ordered Mg0.5Zn0.5S0.5Se0.5 [R3m, rhombohedral] by DFT (PBEsol) -> mass density 3.701 g/cc, average nearest-neighbour interatomic distance 2.383 Å, lattice parameter a 3.995 Å, cell length c 19.55 Å, Mg-site bond length averaged over the 4 nearest neighbours 2.472 Å
trigonal Se, pressure: 1 GPa by r2SCAN meta-GGA -> mass density 4.886 g/cc, average nearest-neighbour interatomic distance 2.385 Å, shortest interatomic distance involving Se 2.385 Å [measured: Se (hexagonal, P3121) at ambient pressure: density 4.8 g/cm³ (300 K)]
CaPb9Co2 [P6/mmm] by DFT (PBEsol) -> mass density 10.21 g/cc, average nearest-neighbour interatomic distance 2.940 Å, lattice parameter a 9.225 Å, cell length c 4.465 Å, average first-shell bond length around the Pb site 3.211 Å
InGaB2N4 [P3m1] by DFT (PBE) -> mass density 5.611 g/cc, average nearest-neighbour interatomic distance 1.688 Å, lattice parameter a 2.984 Å, cell length c 10.06 Å, B-site bond length averaged over the 4 nearest neighbours 1.724 Å
KWO3 [Pm-3m, cubic] by r2SCAN meta-GGA -> mass density 7.448 g/cc, average nearest-neighbour interatomic distance 2.124 Å, lattice parameter a 3.924 Å, K-site bond length averaged over the 12 nearest neighbours 2.774 Å
CsRbZrCl6 [F-43m], -0.8% uniaxial strain along [110] by DFT (PBE) -> mass density 2.920 g/cc, average nearest-neighbour interatomic distance 2.759 Å, minimum first-shell coordination distance d_min of Cs 3.723 Å, longest Cs–X distance (X = first-shell neighbor) 3.758 Å, average transverse strain 0.230 %
WSeTe [Cmc21, orthorhombic] by rev-vdW-DF2 -> mass density 9.449 g/cc, average nearest-neighbour interatomic distance 2.616 Å
SiTe2 [Ibam, orthorhombic] by PBE+D3(BJ) -> mass density 4.912 g/cc, average nearest-neighbour interatomic distance 2.540 Å, lattice parameter a 6.578 Å, lattice parameter b 9.170 Å, cell length c 6.350 Å, Te-site bond length averaged over the 2 nearest neighbours 2.540 Å [measured: SiTe2 (phase not stated): density 4.39 g/cm³]
SnGe2Se3 [P3m1] by DFT (PBEsol) -> mass density 5.986 g/cc, average nearest-neighbour interatomic distance 2.749 Å, lattice parameter a 3.998 Å, cell length c 10.04 Å, average first-shell bond length around the Se site 2.813 Å
Ag2S [Cmcm, orthorhombic], optimized starting from the Cmc2_1 phase by r2SCAN meta-GGA -> mass density 6.708 g/cc, average nearest-neighbour interatomic distance 2.442 Å, lattice parameter a 4.743 Å, lattice parameter b 6.991 Å, cell length c 7.400 Å, shortest interatomic distance involving Ag 2.414 Å [measured: Ag2S (acanthite, P21/c): density 7.22 g/cm³]
NaBaZrBiO6 [F-43m], +1.2% biaxial strain in the (001) plane by DFT (PBE) -> mass density 6.147 g/cc, average nearest-neighbour interatomic distance 2.271 Å, minimum first-shell coordination distance d_min of Ba 2.976 Å, longest Ba–X distance (X = first-shell neighbor) 3.001 Å, (001) out-of-plane strain -0.526 %
PbHgSe2 [P-6m2, hexagonal] by r2SCAN+rVV10 -> mass density 6.588 g/cc, average nearest-neighbour interatomic distance 2.702 Å, lattice parameter a 4.295 Å, cell length c 17.85 Å, Hg-site bond length averaged over the 3 nearest neighbours 2.562 Å
Ba2AlTaO6 [Fm-3m] by r2SCAN meta-GGA -> mass density 7.577 g/cc, average nearest-neighbour interatomic distance 2.147 Å, lattice parameter a 7.975 Å, Al-site bond length averaged over the 6 nearest neighbours 1.974 Å
Sc2O2Se [I4/mmm, tetragonal] by DFT (PBEsol) -> mass density 4.610 g/cc, average nearest-neighbour interatomic distance 2.271 Å, lattice parameter a 3.589 Å, cell length c 11.24 Å, Sc-site bond length averaged over the 4 nearest neighbours 2.063 Å
LiCaP [P-62m] by DFT (PBEsol) -> mass density 2.293 g/cc, average nearest-neighbour interatomic distance 2.735 Å, lattice parameter a 6.903 Å, cell length c 4.106 Å, Ca-site bond length averaged over the 15 nearest neighbours 3.210 Å
WGe [P-6m2, hexagonal] by DFT (PBE) -> mass density 13.19 g/cc, average nearest-neighbour interatomic distance 2.589 Å, lattice parameter a 3.214 Å, cell length c 3.610 Å, Ge-site bond length averaged over the 6 nearest neighbours 2.589 Å
Nb7CrN8 [P-3m1, trigonal] by DFT (PBEsol) -> mass density 8.206 g/cc, average nearest-neighbour interatomic distance 2.171 Å, lattice parameter a 5.766 Å, cell length c 5.723 Å, Nb-site bond length averaged over the 6 nearest neighbours 2.203 Å
CaTa2O6 [P42/mnm, tetragonal] by DFT (PBEsol) -> mass density 7.347 g/cc, average nearest-neighbour interatomic distance 2.017 Å, lattice parameter a 4.858 Å, cell length c 9.537 Å, Ca-site bond length averaged over the 6 nearest neighbours 2.297 Å
C14 TiCr2 [P63/mmc, hexagonal] by r2SCAN meta-GGA -> mass density 6.347 g/cc, average nearest-neighbour interatomic distance 2.519 Å, lattice parameter a 4.855 Å, cell length c 7.785 Å, Ti-site bond length averaged over the 16 nearest neighbours 2.859 Å [measured: a = 4.9 Å (hP12)]
ordered Mg0.5Zn0.5Al2O4 [F-43m, cubic] by DFT (PBEsol) -> mass density 4.067 g/cc, average nearest-neighbour interatomic distance 1.923 Å, lattice parameter a 8.102 Å, Al-site bond length averaged over the 6 nearest neighbours 1.920 Å
B2 RuHf [Pm-3m, cubic] by r2SCAN meta-GGA -> mass density 13.84 g/cc, average nearest-neighbour interatomic distance 2.793 Å, lattice parameter a 3.225 Å, Hf-site bond length averaged over the 8 nearest neighbours 2.793 Å [measured: a = 3.225 Å (diffraction)]
talmessite (Ca2MgH4As2O10) by DFT (PBEsol) -> mass density 3.507 g/cc, average nearest-neighbour interatomic distance 1.558 Å, lattice parameter a 5.565 Å, lattice parameter b 5.890 Å, cell length c 6.995 Å, As-site bond length averaged over the 4 nearest neighbours 1.716 Å [measured: density 3.5 g/cm³ (talmessite)]
Sr2SnTiO6 [Fm-3m], +1.2% uniaxial strain along [110] by DFT (PBEsol) -> mass density 5.743 g/cc, average nearest-neighbour interatomic distance 2.126 Å, minimum first-shell coordination distance d_min of Ti 1.939 Å, longest Ti–X distance (X = first-shell neighbor) 1.953 Å, average transverse strain -0.305 %
Mn6NiAlC2 [P4/mmm] by DFT (PBEsol) -> mass density 6.922 g/cc, average nearest-neighbour interatomic distance 2.027 Å, lattice parameter a 3.740 Å, cell length c 7.533 Å, Ni-site bond length averaged over the 12 nearest neighbours 2.664 Å